First-principles data

Cs3InSn4 (Cmcm) was studied in DFT-r2SCAN, where its volume per atom equals 49.5 Å3/atom. In the lab, (N3S4)(NO3) (P21/c) shows a volume of 16.30 Å³/atom (diffraction). (N3S4)(NO3) (Cm) was studied in r²SCAN+D4, where its volume per atom equals 17.5 Å3/atom. MgNi4O5 (R-3m) was studied in r²SCAN+U, where its E_form equals -1.60 eV atom⁻¹. Na7NbSiSe8 (P1) was studied in G0W0 with the Bethe-Salpeter equation (from r²SCAN), where its calculated G0W0+BSE optical gap equals 2.47 eV, its G0W0-BSE energy of the first direct exciton equals 2.49 eV and its calculated exciton binding energy E_b accounted for in the optical band gap equals 0.82 eV.